DFT results

DFT-HSE06 run on β-HgS [F-43m] finished: calculated min. direct gap = 0.381 eV [expt.: HgS (F-43m): optical gap = 0.54 eV (film, absorption edge from transmission and reflection)]
PBE0 run on HgMg2S3 [P3m1], at the lattice parameters of PbMg2S3 finished: calculated min. direct gap = 2.271 eV